Computed values

r2SCAN run on PtPd2Ge4 in No. 166 finished: a = 3.947 angstrom, unit cell dimension c = 27.26 angstrom, ρ = 9.464 g/cm3, mean distance to the closest neighbouring atom = 2.544 angstrom, minimum distance between any two atoms = 2.510 angstrom
r2SCAN run on WMoRuRh in Pmmm finished: a = 3.832 angstrom, unit cell dimension b = 3.908 angstrom, unit cell dimension c = 3.915 angstrom
r2SCAN run on Y7FeI12 in No. 148, Zr replacing Y (Zr_{Y}) (6-fold site), 1 of 14 replaced finished: a = 15.60 angstrom, unit cell dimension c = 10.64 angstrom, average distance from the dopant site to its 6 nearest neighbors = 2.999 angstrom, relative change in volume per atom = -1.356 %
r2SCAN run on α-cristobalite SiO2 in P41212, Fe substituting for Si, 12.5% Fe finished: a = 4.968 angstrom, unit cell dimension c = 7.017 angstrom, average distance from the dopant site to its 4 nearest neighbors = 1.765 angstrom, relative change in volume per atom = 0.488 %
r2SCAN run on SbTe5 in No. 10, Sn replacing Sb (Sn_{Sb}), 1 of 4 replaced finished: a = 5.757 angstrom, unit cell dimension b = 4.273 angstrom, unit cell dimension c = 8.168 angstrom, average distance from the dopant site to its 6 nearest neighbors = 3.106 angstrom, relative change in volume per atom = -0.308 %
PBEsol run on L12 PtNi3 in No. 221, Rh replacing Pt (Rh_{Pt}), 1 of 8 replaced finished: a = 3.596 angstrom, average distance from the dopant site to its 12 nearest neighbors = 2.527 angstrom, relative change in volume per atom = -0.358 %
HSE06 run on chalcopyrite CuAlSe2 finished: a = 5.637 angstrom, unit cell dimension c = 11.05 angstrom; vs measured: a = 5.617, c = 10.92 Å (chalcopyrite, 298 K)
r2SCAN run on Sr9CaSi6 in No. 12, Sc replacing Sr (Sc_{Sr}) (4-fold site), 1 of 18 replaced finished: a = 11.17 angstrom, unit cell dimension b = 15.99 angstrom, unit cell dimension c = 7.893 angstrom, average distance from the dopant site to its 4 nearest neighbors = 3.038 angstrom, relative change in volume per atom = -2.288 %
r2SCAN run on Ga4B3P7 in No. 8 finished: a = 15.75 angstrom, unit cell dimension b = 3.548 angstrom, unit cell dimension c = 8.780 angstrom
r2SCAN run on Y4GaN3 in No. 194 finished: a = 3.483 angstrom, unit cell dimension c = 26.19 angstrom
r2SCAN run on Al2BAs3 in No. 119, Ga replacing B (Ga_{B}), 1 of 5 replaced finished: a = 3.823 angstrom, unit cell dimension c = 16.62 angstrom, average distance from the dopant site to its 4 nearest neighbors = 2.511 angstrom, relative change in volume per atom = 2.781 %
r2SCAN run on PtS in No. 84 finished: a = 6.450 angstrom, unit cell dimension c = 6.617 angstrom
r2SCAN run on Ba3Sn5 in Cmcm finished: a = 11.11 angstrom, unit cell dimension b = 9.134 angstrom, unit cell dimension c = 11.22 angstrom; vs measured: a = 10.995, b = 8.987, c = 11.176 Å (on the paper's own axes)
r2SCAN run on VAl2B2O7 in R32, Hf substituting for V, 1 in 4 finished: a = 4.666 angstrom, unit cell dimension c = 23.14 angstrom, average distance from the dopant site to its 6 nearest neighbors = 2.261 angstrom, relative change in volume per atom = 1.122 %
HSE06+D3 run on NbSeSI2 in No. 2 finished: a = 6.889 angstrom, unit cell dimension b = 6.904 angstrom, unit cell dimension c = 7.997 angstrom, ρ = 5.090 g/cm3, mean distance to the closest neighbouring atom = 2.528 angstrom, average interlayer spacing = 7.122 angstrom
r2SCAN run on Y3Pd4Ga4 in No. 12 finished: a = 8.185 angstrom, unit cell dimension b = 14.18 angstrom, unit cell dimension c = 4.164 angstrom